formula	space group	case	method	average volume per atom [Å³/atom]	measured
VRh3	Pm-3m	-0.75% uniaxial strain along [111]	DFT-r2SCAN	13.4	unstrained VRh3 (Pm-3m): volume 13.55 Å³/atom (diffraction)